rev-vdW-DF2 gives W<sub>2</sub>MoVTe<sub>8</sub> (space group P3m1) ((0001) biaxial strain, ε = -1.5%) a largest on-site spin moment of 0.706 μB, an E(ε) − E(0) of 5.324 meV per atom and an average in-plane stress (tensile positive) of -2.246 GPa.

TPSS predicts that Cr4AgZnSe8 (space group F-43m) (remark: doubtful: it includes the strain energy of another functional's geometry) has a formation energy per atom of -0.5 eV per atom.

LDA predicts that Mo<sub>2</sub>TiS<sub>6</sub> (space group P-31m) (remark: doubtful: it includes the strain energy of another functional's geometry) has a formation energy per atom of -1.0 eV per atom.

BEEF-vdW gives In<sub>2</sub>AlP<sub>2</sub>As (space group I4/mmm) (remark: without LO-TO splitting) a highest optical phonon frequency at Γ of 221 cm^-1.

GGA-PBEsol predicts that Rh<sub>4</sub>Co<sub>5</sub>Ni (space group P-6m2) has an a of 2.587 Å, a lattice parameter c of 20.46 Å, a density ρ of 10.71 g/cm^3 and an average nearest-neighbor distance ⟨d<sub>NN</sub>⟩ of 2.479 Å.

GGA-PBEsol predicts that Na2CdBr4 (space group Cmmm) (remark: doubtful) has a hole effective mass (harmonic mean over directions) of 1.868 m0.

r²SCAN predicts that IrPd<sub>2</sub> (space group I4/mmm) (at 12 gigapascals) has an electronic DOS in a window of about ±0.2 eV centered on the Fermi energy of 1.612 states/eV per atom and an average v<sub>F</sub> of 3.499 10⁵ m/s.

GGA-PBEsol gives Cs<sub>4</sub>RbAuO<sub>2</sub>S (space group P4/mmm) an effective mass of electrons of 0.86 m0.

PET-OMat-S (machine-learned potential) gives Hf<sub>2</sub>ZrTiSe<sub>8</sub> (space group C2/m) (remark: doubtful: it includes the strain energy of another functional's geometry) a formation energy per atom of -1.3 eV per atom.

LDA gives Ti3MoRu3Co (space group P4mm) (+1% biaxial strain in the (100) plane) a net magnetic moment μ of 0.1 Bohr magnetons per atom.

r²SCAN gives YMn2SnSi (space group I4mm) (+2% uniaxial strain along [110], other dimensions held) a net magnetic moment μ of 0.0 Bohr magnetons per atom.

HSE06+D3(BJ) predicts that P<sub>2</sub>S<sub>3</sub> (space group P2<sub>1</sub>/c) has a calculated VBM–CBM gap of 3.2 eV.

r²SCAN gives RbNaZnSe2 (space group C2/c) (on the lattice of RbNaZnS2) an effective mass of electrons of 0.24 m0.

LDA gives TiS<sub>2</sub> (space group P4<sub>2</sub>/mnm) a formation energy per atom of -1.4 eV per atom. As measured, TiS2 (P-3m1) has a formation enthalpy of -407 kJ/mol (powder, thermochemical tables of Kubaschewski et al.).

r2SCAN+D3(BJ) gives TiPt<sub>2</sub>Se<sub>3</sub>Te<sub>3</sub> (space group P31m) ((0001) biaxial strain, ε = +2.4%) an ε<sub>⊥</sub> (normal to the (0001) plane) of -5.393 %.

rev-vdW-DF2 gives MoSe<sub>3</sub> (space group Pnma) a density ρ of 5.350 g/cm^3, an average nearest-neighbor distance ⟨d<sub>NN</sub>⟩ of 2.359 Å, an a of 13.21 Å, a b lattice parameter of 4.753 Å, a lattice parameter c of 6.580 Å and an average distance from the Se site to the atoms in its nearest-neighbour shell of 2.429 Å.